First-principles data

Formula	Symmetry	Case	experiment	Method	Remark	Result
SbSeI (antimony selenide iodide)	Pnma, No. 62	-	a = 8.708, b = 4.131, c = 10.422 Å (on the paper's own axes)	LAK	-	lattice constant a 9.303 Å; lattice constant b 4.262 Å; lattice constant c 10.878 Å
TlAgSe2	P-31m	-	volume 28.01 Å³/atom (diffraction)	MS2	-	volume 28 Å³/atom
phenacite-type zinc orthogermanate	-	-	a = 14.19, c = 9.46 Å (R-3)	vdW-DF3-opt2	-	lattice constant a 14.319 Å; lattice constant c 9.571 Å
Nd3Ni13B2	P6/mmm	-	-	AM05	4f moments left out	spin moment of Ni 0.22 μB
gamma-copper monoiodide	-	-	longitudinal speed of sound 2.797 km/s (zincblende, single crystal, 300 K, Hill average of single-crystal constants, ultrasonic pulse), Debye temperature 168 K (polycrystal, calorimetric, adiabatic calorimetry from 5 K)	optB88-vdW	-	longitudinal speed of sound 3.25 km/s; transverse speed of sound 1.56 km/s; Debye temperature 170 K
TiCu2Rb2S4	P42/mcm, No. 132	structure from r2SCAN relaxation	-	r2SCAN0	-	calculated least direct gap 3.92 eV
InI (indium monoiodide)	Cmcm, No. 63	-	static permittivity 25.7	r2SCANh	-	static dielectric constant 50
AgAsSe2	R-3m, No. 166	-	AgAsSe2 (rocksalt (B1), Fm-3m): band gap 0.9 eV	rVV10	-	calculated band gap 0.0 eV
monticellite (calcium magnesium orthosilicate)	Pnma, No. 62	-	bulk modulus 113 GPa (monticellite, single crystal, pressure derivative assumed 4, static compression XRD)	PBE+D3	-	bulk modulus 106 GPa
CdK3B5O10	P21/c, No. 14	-	-	PBEsol	it relaxed far from the starting structure	formation energy -2.3 eV/atom
SnF4	I4/mmm	-	volume 13.01 Å³/atom (diffraction)	vdW-DF-cx	-	volume 14 Å³/atom
cubic Laves phase Pt2Nd	-	-	volume 18.98 Å³/atom (diffraction)	BLYP	-	volume 21 Å³/atom
Cr5Ge3	I4/mcm	-	-	PBEsol	-	formation energy 0.0 eV/atom
LaOBr (lanthanum oxide bromide)	P4/nmm, No. 129	-	-	r²SCAN	-	formation energy -3.3 eV/atom
orthorhombic yttrium barium cuprate	-	-	bulk modulus 114.8 GPa (single crystal, high-pressure X-ray diffraction)	r2SCANh, Reuss's bound, as under hydrostatic pressure	-	bulk modulus 119 GPa
α-potassium acid fluoride	I4/mcm, No. 140	-	highest zone-centre phonon 1450 cm⁻¹ (infrared absorption between 90 and 293 K)	PBE+D3	without LO-TO splitting	highest zone-center phonon frequency 1455 cm-1
Ruddlesden–Popper Ti2Sr3O7	I4/mmm, No. 139	-	-	r2SCAN0	-	formation energy -3.4 eV/atom
Gd2Ba3P4S16	Pbcn, No. 60	-	-	optB88-vdW	-	calculated band gap 1.3 eV
rock-salt tantalum(IV) carbide	Fm-3m, No. 225	-	a = 4.455 Å (face-centred cubic)	vdW-DF2	-	lattice constant a 4.554 Å
paraelectric antimony sulphoiodide	-	-	-	optB86b-vdW	-	bulk modulus 21 GPa
monazite-(Nd) (neodymium(III) phosphate)	-	-	formation enthalpy -1965 kJ/mol (monazite, powder, 298.15 K, high temperature drop solution calorimetry)	PBE+D3	-	formation energy -3.0 eV/atom
BiNbO4 (bismuth orthoniobate)	Pnna, No. 52	-	-	r2SCAN+rVV10, corrected for spin-orbit coupling	-	formation energy -2.3 eV/atom
Ga3Nb5	I4/mcm, No. 140	-	volume 16.78 Å³/atom (diffraction)	rev-vdW-DF2	-	volume 17 Å³/atom
AuIn2	Fm-3m	-	-	HSE06+D3	-	isotropic shear modulus 27.6 GPa; isotropic Young's modulus 74.6 GPa; isotropic Poisson's ratio 0.352; elastic constant C11 115 GPa; elastic constant C12 68.5 GPa; elastic constant C13 68.5 GPa
rock-salt NbC	Fm-3m	-	formation enthalpy -33.2 kcal/mol (298 K)	r2SCAN+D4	-	formation energy -0.7 eV/atom
RbH2PO4	I-42d	-	a = 7.608, c = 7.298 Å (H2_2)	RPBE	-	lattice constant a 7.889 Å; lattice constant c 7.583 Å
olivine-type cadmium orthogermanate	Pnma, No. 62	-	a = 11.12, b = 6.57, c = 5.19 Å (diffraction, on the paper's own axes)	PBE+D3	-	lattice constant a 11.250 Å; lattice constant b 6.631 Å; lattice constant c 5.252 Å
CuH (cuprous hydride)	P63mc, No. 186	-	a = 2.893, c = 4.614 Å (wurtzite)	BEEF-vdW	-	lattice constant a 2.887 Å; lattice constant c 4.644 Å
cubic trisilicon tetranitride	-	structure from r2SCAN relaxation	band gap 4.8 eV (c (cubic))	r2SCANh	-	calculated least direct gap 4.80 eV
α-NaFeO2-type BiKSe2	-	geometry: r2SCAN-rVV10	band gap 1.09 eV (powder, diffuse reflectance)	LC-ωPBE	-	calculated band gap 5.8 eV
full-Heusler Ni2HfSn	Fm-3m	-	a = 6.24 Å (diffraction)	vdW-DF3-opt2	-	lattice constant a 6.234 Å
monoclinic potassium lutetium double tungstate	-	-	Debye temperature 303 K (calorimetric, T^3 term of the low-temperature heat capacity)	SCAN	-	longitudinal speed of sound 4.64 km/s; transverse speed of sound 2.34 km/s; Debye temperature 328 K